PBEsol+D3 gives CdMgTe2 (I-42d, #122) a calculated band-gap energy of 1.7 eV.
r²SCAN gives InPS4 (I-4, #82) an E_f of -0.5 eV atom⁻¹.
PBEsol predicts that Hf4CN3 (Cmmm, #65) (under biaxial strain of +2% in the (100) plane) has an atomic volume of 12 Å^3/atom.
MACE-MPA-0 (machine-learned potential) predicts that AlAsO4 (aluminum orthoarsenate) (I-4, #82) (lattice fixed to that of AlPO4) has a bulk modulus K of 24 GPa. Experimentally, unstrained AlAsO4 (trigonal, P3121) has a bulk modulus of 36 GPa.
PBEsol gives VMnP (P4/nmm) (+3% biaxial strain in the (110) plane) (remark: doubtful) a density of states within about 0.2 eV of the Fermi energy of 0.837 states/eV per atom, a near-EF spin polarization of -24.85 % and a largest atomic spin magnetic moment of 1.624 μB.
MACE-MPA-0 (machine-learned potential) predicts that WO3 (P-421m) (remark: without LO-TO splitting) has a maximum zone-center phonon frequency (no LO-TO splitting) of 977 cm^-1.
PBE predicts that VTiO4 (Cmmm, #65) has an atomic volume of 10 Å^3/atom.
LDA predicts that Co4NbTa (F-43m, #216) (AFM, alternating (001) planes) (remark: doubtful: it includes the strain energy of another functional's geometry) has an E − E(FM start) of 0.57 meV per Co atom.
PBEsol predicts that wolframite-type indium orthotantalate (remark: without LO-TO splitting) has a maximum zone-center phonon frequency (no LO-TO splitting) of 804 cm^-1. In the lab, it shows a highest zone-centre phonon of 829 cm⁻¹ (powder, Raman scattering).
r²SCAN gives AgAlTe2 (silver aluminum ditelluride) (Pm, #6) (remark: doubtful: the average over energy may be far from the value at the Fermi level itself, and can even change the other way) a density of states within about 0.4 eV of the Fermi energy of 0.436 states/eV per atom.
GFN1-xTB (tight binding) predicts that AlGa5P3As3 (Pmm2, #25) (remark: without LO-TO splitting) has a maximum zone-center phonon frequency (no LO-TO splitting) of 351 cm^-1.
r2SCAN+rVV10 predicts that PbCdSe2 (P4/mmm, #123) has a density of states within about 0.2 eV of the Fermi energy of 0.125 states/eV per atom.
r²SCAN predicts that TaGe (F-43m) has an atomic volume of 25 Å^3/atom.
rigid-ion Morse (force field) gives Mg2SiO4 (dimagnesium silicate) (I4/mmm, #139) (5 GPa) an atomic volume of 9 Å^3/atom. Measurements on Mg2SiO4 (Pnma) at ambient pressure find a volume of 10.34 Å³/atom (diffraction).
PBEsol gives SnGaFe6 (P-6m2, #187) (2.5 GPa) a net magnetization of 1.6 Bohr magnetons per atom.
PBEsol predicts that ScInO3 (C2/m, #12) (2.5 GPa) has a longest center-to-vertex distance in the O coordination polyhedron of 2.418 Å and a ΔV/V0 of -1.565 %.